Simulation summary

Compound, Symmetry, Case, experimental value, Theory, Result
Ga2AlN3, Cm, "Cm ordering, 44% unlike pairs", "Ga2AlN3 (alloy, P63mc): band gap 4.09 eV (film, photoluminescence peak)", HSE06@PBE, computed minimum direct band gap 3.877 eV
Ag2AlF5, Immm, -, -, hybrid DFT (HSE06), computed minimum direct band gap 3.537 eV
yttrium sesquiselenide, P-3m1, +1.5% [1-100]/[0001] shear strain, -, HISS, computed minimum direct band gap 2.642 eV; harmonic mean of the directional hole effective masses 0.301 m_0; optical transition energy (median) 5.612 eV
In2GeS5, P1, -, -, hybrid DFT (HSE06), computed minimum direct band gap 2.753 eV; harmonic mean of the directional hole effective masses 0.847 m_0